Calculated properties

Task: estimate the SevenNet-0 (machine-learned potential) result for InGaO₃ [Cm].
Answer: volume 12.7 Å³ per atom
When InGaO3 (P63/mmc) is measured, the volume is 11.42 Å³/atom (diffraction).

Task: estimate the WC result for Na4PbO3 [Cc].
Answer: calculated energy gap 2.14 eV

Q: What does revPBE give for GaB₂As₃ [Imm2] (+0.5% biaxial strain in the (001) plane)?
A: The m_e* is 0.29 mₑ.

Q: What does DFT (r2SCAN) give for FePt₂Ni [P3m1]?
A: The volume is 13.6 Å³ per atom.

Task: estimate the DFT-PBEsol result for BaTiNi₂Sb₂ [R3m] (-1% uniaxial strain along [0001]).
Answer: cell length a 4.271 angstrom, c-axis lattice parameter 24.90 angstrom, crystal density 6.916 g/cm³, mean nearest-neighbor separation 2.544 angstrom, shortest Ni nearest-neighbour distance 2.245 angstrom and maximum first-shell bond length around nickel 2.608 angstrom

Task: estimate the DFT-PBEsol result for TiVO₃ [R3c].
Answer: volume 9.8 Å³ per atom

Task: estimate the SevenNet-0 (machine-learned potential) result for ZrSi2O6 [C222].
Answer: ΔE_f -2.93 eV per atom

Task: estimate the DFT-PBE result for RbKMg2F6 [Fm-3m].
Answer: bulk modulus 66 GPa